Compound, Symmetry, Method, Volume [Å³ per atom], experiment
AlIn₂GaTeSe₃, "Cm, #8", PET-OMAD-S+D3(BJ) (machine-learned potential), 26.4, -
Al2PSb, R3m, MACE-MPA-0 (machine-learned potential), 24.7, -
chalcopyrite AgGaSe₂, "I4̄2d, #122", MACE-MPA-0 (machine-learned potential), 25.8, volume 24.26 Å³/atom (diffraction)
zinc-blende SiGe, F-43m, CHGNet 0.3.0 (machine-learned potential), 22.1, -
In₂GaAlAs₄, "Cm, #8", SevenNet-l3i5 (machine-learned potential), 26.6, -
Au3CuSn4, C2/m, PW91, 23.0, -
Pd₂TeSe, "P6̄m2, #187", PET-OMat-S (machine-learned potential), 20.5, -
PtNiAl₂, "P2₁, #4", DFT (PBEsol), 13.3, -